DFT results

At the GGA-PBE level, wurtzite GaP [P63mc, #186] (remark: without LO-TO splitting) shows a top zone-centre optical mode of 354 cm⁻¹. As measured, GaP (zinc blende, F-43m) has a highest zone-centre phonon of 367 cm⁻¹ (Raman spectroscopy).
According to GFN1-xTB (tight binding), Mo2SSe3 [P3m1, #156] (biaxial ε_∥ = +2%, (0001) plane) (remark: doubtful: it relaxed to a cell whose proportions differ from the given one's by over 8%) has a computed band gap E_g of 0.58 eV.
According to PET-OMat-S (machine-learned potential), TeCr3O8 [Pm, #6] has a cell volume per atom of 11.8 Å³/atom.
At the PET-OMat-S+D3(BJ) (machine-learned potential) level, Sb2S3 [R-3m] (remark: without LO-TO splitting) shows a top zone-centre optical mode of 284 cm⁻¹.
At the GGA-PBEsol level, Ga2AlBN4 [P3m1, #156] shows an effective mass of electrons of 0.31 m₀.
At the PBE+D3(BJ) level, SnSi2C3 [I-4m2, #119] shows a computed band gap E_g of 1.13 eV.
At the LDA level, half-Heusler ScNiSb (remark: doubtful: the gap is so narrow that the bands may be inverted) shows an orientationally averaged effective hole mass (harmonic average) of 0.340 m₀.
According to GGA-PBE, ZrTiN2 [P4/mmm, #123] (biaxial ε_∥ = -1.6%, (001) plane) has a cell volume per atom of 10.7 Å³/atom.
According to r²SCAN+rVV10, MgFe2B2 [I4/mmm, #139] (remark: not the ground state) has a net spin moment of 0.57 μB per atom.
At the GGA-PBEsol level, Fe2PtNi [Pmmm, #47] shows a cell volume per atom of 12.2 Å³/atom.
At the GGA-PBEsol level, Ru4GeSi3 [R3, #146] shows an elastic modulus C33 of 399.6 GPa and an elastic modulus C44 of 96.09 GPa.
At the GGA-PBEsol level, a sheet of SnZnS2 (on the lattice of SnZnSe2) shows an effective mass of electrons of 0.18 m₀.